DFT results

Measurements on Li6PO5Br (F-43m) find a = 8.297 Å (X-ray diffraction). When Li6PO5Br (F-43m) is calculated with r2SCAN, the lattice constant a is 8.272 Å.